Computed values

r2SCAN gives Ta$_{4}$SnC$_{2}$As [P-6m2] an elastic constant C33 of 315.0 GPa, an elastic constant C44 of 131.2 GPa, a Poisson's ratio (Hill average) of 0.290, a longitudinal speed of sound in a polycrystal of 5.056 km/s, a transverse speed of sound in a polycrystal of 2.748 km/s and an elastic Debye temperature of 370.3 K.
PBEsol predicts that Be$_{3}$HgS$_{4}$ [P-43m] has a lowest optical phonon at the zone centre (negative if imaginary) of 86.22 cm⁻¹.
r2SCAN+SOC predicts that Ti$_{4}$HfSiN$_{2}$ [P-6m2] has a theoretical band gap of 0.00 eV.
r2SCAN+SOC predicts that Cr3Si-type triniobium aluminide (-1% uniaxial strain along [001]) has a theoretical band gap of 0.00 eV. In experiments on unstrained Nb3Al (Pm-3n), the band gap is 0 eV (a metal, no gap).